First-principles data

1. orthorhombic CaO₃Ti: PET-OMat-S (machine-learned potential) mean atomic volume 11.4 Å^3/atom; vs observed: volume = 11.18 Å³/atom (diffraction)
2. BTaW (#127): HISS mean atomic volume 12.8 Å^3/atom
3. Ir₃MoSc₄ (#139): rev-vdW-DF2 mean atomic volume 16.8 Å^3/atom
4. 87R-SiC (R3m), +2.4% biaxial strain in the (11-20) plane: r²SCAN mean atomic volume 10.8 Å^3/atom; vs observed: unstrained SiC (R3m): volume = 10.34 Å³/atom (diffraction)
5. Ag₃Cu₄Rh (#10), +2.4% biaxial strain in the (001) plane: r²SCAN mean atomic volume 14.4 Å^3/atom
6. Cu2CdPbTe4 (I-42m): r²SCAN mean atomic volume 31.1 Å^3/atom
7. Ag7Ge (Fm-3m), -0.5% biaxial strain in the (001) plane: PET-OMAD-S (machine-learned potential) mean atomic volume 16.7 Å^3/atom
8. Cu₄MgY (#216): r²SCAN mean atomic volume 15.4 Å^3/atom
9. MnNiZn₆ (#139): r²SCAN mean atomic volume 13.2 Å^3/atom
10. F₄SrZn (#63): r²SCAN mean atomic volume 14.1 Å^3/atom; vs observed: F4SrZn (I41/a): volume = 14.42 Å³/atom (diffraction)
11. CrP₄V₃ (#6), -1% biaxial strain in the (001) plane: r²SCAN mean atomic volume 12.8 Å^3/atom
12. Ba2Y2Ge2O (I4/mmm): MACE-MPA-0+D3(BJ) (machine-learned potential) mean atomic volume 26.8 Å^3/atom